Computed values

1. Au3 Co3 Sn2 in Pmm2, no. 25: GGA-PBEsol magnetization M 0.51 μ_B/atom
2. chromium niobate in Cmmm, no. 65, +0.75% uniaxial strain parallel to [010]: r2SCAN meta-GGA magnetization M 0.50 μ_B/atom
3. Mn2GeMoO7 in Cm: PBEsol+U magnetization M 0.91 μ_B/atom
4. AgCrSeTe in R3m, -3% biaxial strain in the (0001) plane: GGA-PBEsol magnetization M 0.75 μ_B/atom
5. HfVS4 in P-6m2, +0.8% biaxial strain in the (0001) plane: DFT-LDA magnetization M 0.10 μ_B/atom
6. ordered NaMnAs0.5Sb0.5 in P4mm, no. 99, (001) in-plane biaxial strain of -2.25%, no out-of-plane cell relaxation: DFT-LDA magnetization M 0.00 μ_B/atom
7. Co1 Fe2 Pd1 in P3m1, no. 156, keeping the MnFe2Co lattice: GGA-PBEsol (remark: doubtful) magnetization M 0.22 μ_B/atom
8. Li2NiMn3O8 in R-3m, -1% biaxial strain in the (0001) plane: r2SCAN meta-GGA (remark: not the ground state) magnetization M 0.79 μ_B/atom [lab value: unstrained LiNi0.5Mn1.5O4 (alloy, spinel): saturation moment per atom = 0.469 μB (4.2 K)]
9. Y3Fe4Zn4 in I-43m: GGA-PBE magnetization M 0.60 μ_B/atom
10. NiCoIn in P63/mmc, at 16 GPa: GGA-PBE (remark: doubtful) magnetization M 0.07 μ_B/atom
11. cubic perovskite SrFeO3 in Pm-3m, spins alternating (111) planes: PW91 magnetization M 0.00 μ_B/atom [lab value: SrFeO3 (Pm-3m): saturation moment per atom = 0.7 μB (in a saturating field, 4 K, pulsed-field magnetization along [111])]
12. copper(II) orthovanadate in P-1, no. 2: PBE+U magnetization M 0.00 μ_B/atom
13. fcc iron in Fm-3m, no. 225: r2SCAN meta-GGA (remark: not the ground state) magnetization M 2.83 μ_B/atom [lab value: Fe (fcc, Fm-3m): saturation moment per atom = 2.5 μB (film, metastable fcc, epitaxial, high-spin, lattice constant 3.65 A)]
14. Ca1 Sm1 in P4/mmm, no. 123, keeping the SmLa lattice: GGA-PBEsol magnetization M 3.41 μ_B/atom
15. Zr3Mn3Sn2 in P-6m2, on the lattice of Ti3Mn3Sn2: GGA-PBE magnetization M 0.80 μ_B/atom
16. V1 Zr1 in Cmmm, no. 65: GGA-PBEsol (remark: doubtful) magnetization M 0.32 μ_B/atom
17. Pt1 S1 Se3 V1 in P3m1, no. 156: RPBE magnetization M 0.21 μ_B/atom
18. Cs1 Fe2 O3 in C2/m, no. 12: r2SCAN meta-GGA magnetization M 0.17 μ_B/atom
19. Co1 O6 Sr2 Ti1 in P4/mmm, no. 123: GGA-PBEsol magnetization M 0.16 μ_B/atom
20. Sr3HfMoO7 in I4mm: GGA-PBE (remark: doubtful) magnetization M 0.06 μ_B/atom
21. manganese(II) chloride in C2/m, no. 12, +1.5% [010]/[100] shear strain: LDA+U magnetization M 0.00 μ_B/atom
22. Ba1 C1 Fe1 O2 in P4/mmm, no. 123: rev-vdW-DF2 magnetization M 0.33 μ_B/atom
23. TiReS3Se in P3m1: PBE+D3(BJ) magnetization M 0.06 μ_B/atom
24. Au1 Co2 Fe1 Ni4 in Pmm2, no. 25, (100)-plane biaxial strain: +1%: GGA-PBE magnetization M 1.07 μ_B/atom
25. RhNiCu in P3m1: GGA-PBE magnetization M 0.38 μ_B/atom
26. Co1 Ge1 V1 in P63/mmc, no. 194, keeping the MnCoGe lattice: r2SCAN meta-GGA magnetization M 0.26 μ_B/atom
27. Fe1 O6 Pb2 Ta1 in Fm-3m, no. 225: HSE03 (remark: not the ground state) magnetization M 0.50 μ_B/atom
28. S4 V1 W1 in P-6m2, no. 187: MS2 magnetization M 0.15 μ_B/atom
29. ordered AgCoAl0.5Ga0.5O3 in Pmm2, no. 25: GGA-PBEsol (remark: not the ground state) magnetization M 0.51 μ_B/atom
30. brunogeierite (GeFe2O4), (110)-plane biaxial strain: -1.2%: r2SCAN meta-GGA magnetization M 1.14 μ_B/atom
31. Re1 Te4 V1 in P-6m2, no. 187, pressurized to 0.5 GPa: r2SCAN meta-GGA magnetization M 0.32 μ_B/atom
32. YCrO4 in I41/a, -1% biaxial strain in the (001) plane: PW91 magnetization M 0.17 μ_B/atom